DFT results

| Crystal | Space group | Case | Functional | Remark | Result | expt. |
|---|---|---|---|---|---|---|
| tetragonal LaScGa2 | P4/mmm, #123 | [001] axis strained uniaxially by -0.5% | optB88-vdW | - | volume 23 Å³ per atom | - |
| rhombohedral YCd2SbO6 | R3, #146 | - | LDA | - | calculated smallest direct gap 1.815 eV | - |
| TeAsCl | P3m1 | - | rVV10 | - | elastic constant C13 21.87 GPa; elastic constant C33 42.80 GPa; elastic constant C44 17.89 GPa; Poisson's ratio (Hill average) 0.265 | - |
| monoclinic Ag2PbCl4 | C2/m, #12 | - | WC | doubtful | hole mass (harmonic mean over directions) 1.349 m_e | - |
| anatase (titanium dioxide) | - | [001] axis strained uniaxially by +1.6% | Buckingham (force field) | without LO-TO splitting | top optical phonon 830 cm⁻¹ | unstrained TiO2 (anatase, I41/amd): highest zone-centre phonon 639 cm⁻¹ (powder, Raman) |
| trigonal ordered Pb2ZnSe2.5Te0.5 | P-3m1, #164 | - | LDA | doubtful: it includes the strain energy of another functional's geometry | energy of formation -0.4 eV per atom | - |
| orthorhombic lanthanum oxysulfide (La2O2S) | Pnnm, #58 | - | OFR2 | - | volume 19 Å³ per atom | La2O2S (P-3m1): volume 19.70 Å³/atom (diffraction) |
| monoclinic BeZn3SeTe3 | Cm, #8 | - | PBEsol | - | transverse speed of sound in a polycrystal 2.220 km/s; elastic Debye temperature 252.2 K | - |
| In3GaP3As | Pm | at 2 GPa | HSE06 | - | longest distance from As to its first shell of neighbours 2.612 Å; change in volume -2.670 % | - |
| hexagonal MnAgGa | P6_3/mmc, #194 | - | r²SCAN | - | energy of formation 0.0 eV per atom | - |
| Y2ZnAl | Imm2 | - | SCAN | doubtful: it includes the strain energy of another functional's geometry | energy of formation -0.4 eV per atom | - |
| Li3AsSe4 | P-43m | - | PBEsol | - | energy of formation -0.6 eV per atom | - |
| trigonal ordered In0.25Ga0.75Te0.75S0.25 | P3m1, #156 | under biaxial strain of -2% in the (0001) plane | rVV10 | without LO-TO splitting | top optical phonon 275 cm⁻¹ | - |
| tetragonal InSn | P4/mmm, #123 | - | WC | - | density of states within about 0.2 eV of the Fermi level 0.575 states/eV per atom; Drude plasma energy (mean over directions) 9.526 eV; Drude plasma energy (in the basal plane) 9.946 eV; Drude plasma energy (along c) 8.625 eV; resistivity times mean free path, ρλ (mean over directions) 7.578 10⁻¹⁶ Ω m²; resistivity times mean free path, ρλ (in the basal plane) 7.063 10⁻¹⁶ Ω m² | - |
| orthorhombic CsRb2MgBr5 | Immm, #71 | under biaxial strain of +1.5% in the (100) plane | PBEsol | - | calculated band gap 3.8 eV | - |
| Ti5Al2 | C2/m | at 12 GPa | HSE06 | - | calculated band gap 0.0 eV | - |
| V6CN2 | P312 | on the lattice of Ta6CN2 | PBEsol | - | resistivity at 300 K 100 μΩ cm | - |
| tetragonal ordered ZnS0.25Te0.75 | I-42m, #121 | - | HSEsol+SOC | - | hole mass (harmonic mean over directions) 0.241 m_e | - |
| orthorhombic ordered Cs0.75K0.25H | Cmmm, #65 | - | r2SCAN+D3(BJ) | - | volume 29 Å³ per atom | - |
| cubic Cu3Ni | Fm-3m, #225 | - | r²SCAN | - | density 9.249 g/cm³; mean distance to the nearest neighbour 2.441 Å; lattice constant a 5.636 Å; mean distance from the Ni site to its 8 nearest neighbours 2.441 Å | - |
| I-copper tungsten sulfide | I-42m, #121 | - | LDA | - | lowest optical phonon at the zone centre (negative if imaginary) 96.59 cm⁻¹ | - |
| tetragonal NbPt2Zn3 | P4/mmm, #123 | keeping the NbNi2Zn3 lattice | r2SCAN+rVV10 | - | density of states within about 0.2 eV of the Fermi level 0.259 states/eV per atom | - |
| monoclinic ordered In0.6Ga0.2Al0.2P | Cm, #8 | - | GFN1-xTB (tight binding) | - | shear modulus (Hill average) 31.16 GPa; Young's modulus (Hill average) 81.65 GPa; Poisson's ratio (Hill average) 0.310; Vickers hardness (empirical estimate) 4.705 GPa; longitudinal speed of sound in a polycrystal 5.270 km/s; transverse speed of sound in a polycrystal 2.765 km/s | - |
| antifluorite lithium oxide | - | [001] axis strained uniaxially by +0.5% | PBEsol | without LO-TO splitting | top optical phonon 540 cm⁻¹ | unstrained Li2O (antifluorite, Fm-3m): highest zone-centre phonon 520 cm⁻¹ (powder, Raman spectroscopy) |
| triclinic SrCu2GeS3Se | P1, #1 | - | r²SCAN | doubtful | mean electronic relative permittivity 6.695; long-wavelength refractive index (mean over directions) 2.587 | - |
| monoclinic RhCu3Ag | Cm, #8 | - | optB88-vdW | - | volume 14 Å³ per atom | - |
| rhombohedral GeSbSe3 | R-3, #148 | - | LDA | - | energy of formation -0.2 eV per atom | - |
| tetragonal ordered Mg0.2Zn0.8Se | I-4m2, #119 | keeping the MgZn4S5 lattice | HSE06 | - | calculated smallest direct gap 3.272 eV | - |
| NaFeS2 | C2/m | - | MS0 | not the ground state; doubtful: it relaxed to a cell whose proportions differ from the given one's by over 8% | calculated band gap 0.0 eV | - |
| InSbTeSSe | Pm | - | r2SCAN+D3(BJ) | - | energy of formation -0.3 eV per atom | - |
| tetragonal TiTa3Nb4 | P4/mmm, #123 | - | PET-OMat-S (machine-learned potential) | without LO-TO splitting | top optical phonon 200 cm⁻¹ | - |
| orthorhombic ordered CsCo2Se1.5S0.5 | Amm2, #38 | - | r²SCAN | doubtful | energy of formation -0.6 eV per atom | - |